Computed values

GGA-PBEsol predicts that LiNbO3-type ZnGeO3 (R3c) has an atomic volume of 9.6 Å³ per atom.
rev-vdW-DF2 predicts that W$_{2}$Mo$_{2}$SeTe$_{7}$ (No. 156) has a length of lattice vector a of 3.504 Å, a lattice constant c of 27.93 Å, a mass per unit volume of 8.564 g/cm³ and an average nearest-neighbor distance of 2.704 Å.
GGA-PBE gives Ga2AlAsSb2 (Imm2) an atomic volume of 27.9 Å³ per atom.
MS2 gives Mg$_{10}$AlAs (No. 38) ([010] axis strained uniaxially by +2.4%) a D(E) averaged from about 0.4 eV below to about 0.4 eV above E$_{F}$ of 0.371 states/eV per atom.
r²SCAN predicts that SiSn (No. 24) has a transverse elastic wave velocity in the polycrystal of 3.030 km/s and a Debye temperature Θ$_{D}$ from the average sound velocity of 333.8 K.
When unstrained SrSnO3 (Pnma) is measured, the volume is 13.13 Å³/atom (diffraction). GGA-PBEsol gives SrSnO$_{3}$ (No. 74) (biaxial ε$_{∥}$ = -4.5%, (001) plane) an atomic volume of 12.5 Å³ per atom.
vdW-DF-C09 predicts that BiVO$_{4}$ (No. 115) has a calculated band-gap energy of 0.00 eV.
LDA predicts that Sn$_{3}$ZnO$_{4}$ (No. 12) has a ΔE$_{f}$ of -1.21 eV per atom.
WC gives TaP (No. 225) an atomic volume of 15.9 Å³ per atom.
r²SCAN+rVV10 gives Ge$_{3}$Sb$_{2}$S$_{3}$Te$_{3}$ (No. 8) (biaxial ε$_{∥}$ = -1.5%, (100) plane) a calculated minimum direct energy gap of 0.605 eV.
GGA-PBEsol gives InBa2NbO6 (P4/mmm) (at 4.5 GPa) a calculated band-gap energy of 0.00 eV.
In experiments on SiO2 (P6422), the volume is 13.23 Å³/atom (diffraction). PET-OMAD-S (machine-learned potential) gives beta-quartz SiO$_{2}$ an atomic volume of 13.9 Å³ per atom.
LDA predicts that TaTiSe$_{2}$Te$_{2}$ (No. 156) has a D(E) averaged from about 0.2 eV below to about 0.2 eV above E$_{F}$ of 0.770 states/eV per atom.
LDA gives B4 MgO (biaxial ε$_{∥}$ = +1%, (11-20) plane) an electron effective mass m* of 0.34 mₑ.
SevenNet-0 (machine-learned potential) gives Fe$_{3}$CoNi$_{2}$ (No. 123) (biaxial ε$_{∥}$ = +1%, (001) plane) an atomic volume of 11.4 Å³ per atom.
LDA gives AlB$_{2}$Sb$_{3}$ (No. 156) a D(E) averaged from about 0.4 eV below to about 0.4 eV above E$_{F}$ of 0.354 states/eV per atom.
In experiments on Li2HOI (Pnma), a = 10.339, b = 5.567, c = 6.643 Å (diffraction, on the paper's own axes). GGA-PBE predicts that Li$_{2}$HOI (No. 62) has a length of lattice vector a of 10.59 Å, a unit-cell parameter b of 5.624 Å, a lattice constant c of 6.600 Å, a mass per unit volume of 2.667 g/cm³ and an average nearest-neighbor distance of 1.712 Å.
PBE+D3(BJ) predicts that VPtTe$_{4}$ (No. 10) (biaxial ε$_{∥}$ = -2%, (001) plane) has a D(E) averaged from about 0.2 eV below to about 0.2 eV above E$_{F}$ of 0.534 states/eV per atom, a spin polarization P close to the Fermi level of 39.83 %, a largest on-site spin moment of 1.601 μ_B, an energy difference ΔE with respect to the unstrained lattice of 4.107 meV per atom and an average in-plane stress (tensile positive) of -1.354 GPa.
PET-MAD-S 1.6 (machine-learned potential) predicts that Ga3Al2Sb5 (R3m) (+4.5% biaxial strain in the (0001) plane, other dimensions held) has an energy difference ΔE with respect to the unstrained lattice of 41.10 meV per atom and an average in-plane stress (tensile positive) of 4.622 GPa.
GGA-PBEsol gives IrCo (No. 166) (+1% (0001) biaxial strain, out-of-plane dimension fixed) an average nearest-neighbor distance of 2.577 Å, a shortest Ir–X distance (X in the first shell) of 2.577 Å and a maximum first-shell Ir–neighbour separation r$_{max}$ of 2.661 Å.
GGA-PBE gives SrMgHfTiO6 (F-43m) (at 2 GPa) a calculated band-gap energy of 1.50 eV.
PBE+D2 gives CuPt-ordered Ga$_{2}$SbAs (remark: doubtful) a D(E) averaged from about 0.2 eV below to about 0.2 eV above E$_{F}$ of 0.032 states/eV per atom.
r²SCAN gives B2 MgY (No. 221) a D(E) averaged from about 0.2 eV below to about 0.2 eV above E$_{F}$ of 1.135 states/eV per atom and a mean magnitude of the group velocity on the Fermi surface of 3.452 10⁵ m/s.
EAM (force field) gives Fe$_{2}$CoPt$_{5}$Ni$_{2}$ (No. 99) an atomic volume of 12.7 Å³ per atom.
PET-OMat-S (machine-learned potential) gives V2MnCoAs2 (R3m) (-4.5% biaxial strain in the (11-20) plane) a lowest Γ-point phonon frequency excluding acoustic modes (imaginary reported as negative) of 124.4 1/cm.
WC gives TaC (No. 187) (lattice parameters set to TaN values) a D(E) averaged from about 0.2 eV below to about 0.2 eV above E$_{F}$ of 0.748 states/eV per atom and a mean magnitude of the group velocity on the Fermi surface of 4.041 10⁵ m/s.
BLYP predicts that an ultrathin sheet of V$_{2}$GeO$_{2}$ has a magnetization M of 0.67 μB per atom.
GGA-PBE predicts that K$_{4}$NaCl$_{5}$ (No. 12) (biaxial ε$_{∥}$ = -1%, (001) plane) has a length of lattice vector a of 14.46 Å, a unit-cell parameter b of 4.347 Å, a lattice constant c of 10.87 Å, a mass per unit volume of 1.990 g/cm³, an average nearest-neighbor distance of 3.039 Å and a shortest K–X distance (X in the first shell) of 3.100 Å.
PET-OMat-S (machine-learned potential) gives YGa$_{2}$Al$_{3}$N$_{6}$ (No. 156) (remark: without LO-TO splitting) a highest-frequency Γ mode without LO–TO splitting of 804 1/cm.
MACE-MPA-0 (machine-learned potential) predicts that Ag$_{8}$SbAs$_{3}$ (No. 38) has a shear modulus (VRH average) of 11.58 GPa, an E$_{VRH}$ of 33.01 GPa, a ν (Hill average) of 0.425, a longitudinal sound velocity v$_{l}$ (polycrystalline) of 3.252 km/s, a transverse elastic wave velocity in the polycrystal of 1.174 km/s and a Debye temperature Θ$_{D}$ from the average sound velocity of 146.5 K.
HSE predicts that Bi$_{2}$FeAlO$_{6}$ (No. 25) (biaxial ε$_{∥}$ = +2%, (001) plane) (remark: not the ground state) has a largest on-site spin moment of 4.154 μ_B.
GGA-PBEsol gives CaZnO2 (R-3m) (remark: without LO-TO splitting) a highest-frequency Γ mode without LO–TO splitting of 533 1/cm.